Computed values

Formula	Space group	System	Theory	Result	observed
hexagonal-diamond Ge	P63/mmc	-1.2% biaxial strain in the (11-20) plane	SevenNet-l3i5 (machine-learned potential)	volume 24 Å³/atom	unstrained Ge (Fd-3m): volume 22.63 Å³/atom (298 K, diffraction)
PtTa2S4Se2	#12	-	HSE06+D3(BJ)	energy of formation -1.0 eV/atom	-
tetragonal barium tungsten oxide	-	initial structure: I41/a	HSE06+BSE	binding energy of the lowest direct exciton 2.310 eV; energy of the lowest bright exciton 4.308 eV; refractive index at 589 nm with excitons 1.889	refractive index 1.84
AuIrSe2 (gold iridium selenide)	#166	-	PET-OMat-S (machine-learned potential)	shear modulus (Hill average) 28.40 GPa; Young's modulus (Hill average) 77.26 GPa; elastic constant C11 126.6 GPa; elastic constant C12 51.55 GPa; elastic constant C13 70.61 GPa; elastic constant C33 237.2 GPa	-
Ta3NbRh4In2	Amm2	+0.8% biaxial strain in the (010) plane	r2SCAN meta-GGA	longest distance from Nb to its first shell of neighbours 3.386 Å; strain normal to the (010) plane -0.767 %	-
V4SiTe8	#216	-	PET-OMat-S (machine-learned potential)	shear modulus (Hill average) 23.87 GPa; Young's modulus (Hill average) 58.92 GPa; elastic constant C11 63.42 GPa; elastic constant C12 23.74 GPa; elastic constant C44 27.01 GPa; Poisson's ratio (Hill average) 0.234	-
LiSrAs (lithium strontium arsenide)	#129	keeping the LiSrP lattice	DFT (PBEsol)	calculated band gap 0.5 eV	-
RbLiGa2S4	I-4	+2% biaxial strain in the (100) plane	r2SCAN meta-GGA	volume 24 Å³/atom	-